Calculated properties

Crystal; Symmetry; System; experiment; Functional; Remark; Volume [Å³/atom]
Mg2Ge2AsP3; C2, No. 5; -; -; MACE-MPA-0 (machine-learned potential); -; 23
AuV; P4/nmm, No. 129; -; -; DFT-LDA; doubtful; 15
MgCd3SeS3; R3m; -; -; MACE-MPA-0 (machine-learned potential); -; 26
AuCaSrSb; F-43m, No. 216; -; -; GGA-PBEsol; -; 27
Sn2Pb3SeTe4; I4mm, No. 107; -; -; PET-OMat-S (machine-learned potential); -; 34
PdNiSn4; P4/mmm; at 2 GPa; -; HSEsol; -; 20
ZnRh2Ti; Fm-3m, No. 225; -; -; AM05; -; 14
SnCu2Au; I-4m2, No. 119; -; -; DFT-LDA; -; 15
BaAu2O2; I41/amd; -; -; SCAN+rVV10; -; 19
SrHfSe3; P-1; -; -; PET-MAD-S 1.6 (machine-learned potential); -; 28
BiSF; P3m1, No. 156; -; -; HSE06+D3; doubtful: it relaxed to a cell whose proportions differ from the given one's by over 8%; 21
Ti5S2Se6Te2; P3m1; -; -; vdW-DF3-opt2; -; 22
Zn2RuLa3; P4/mmm, No. 123; -; -; HISS; -; 26
Li2CN2; I4/mmm, No. 139; -; volume 11.78 Å³/atom (diffraction); r²SCAN; -; 12
Ir2CuZn; P4mm; +1.5% uniaxial strain along [100]; -; DFT-LDA; -; 13
BaGa; R-3m; +3% uniaxial strain along [11-20]; -; DFT-LDA; -; 37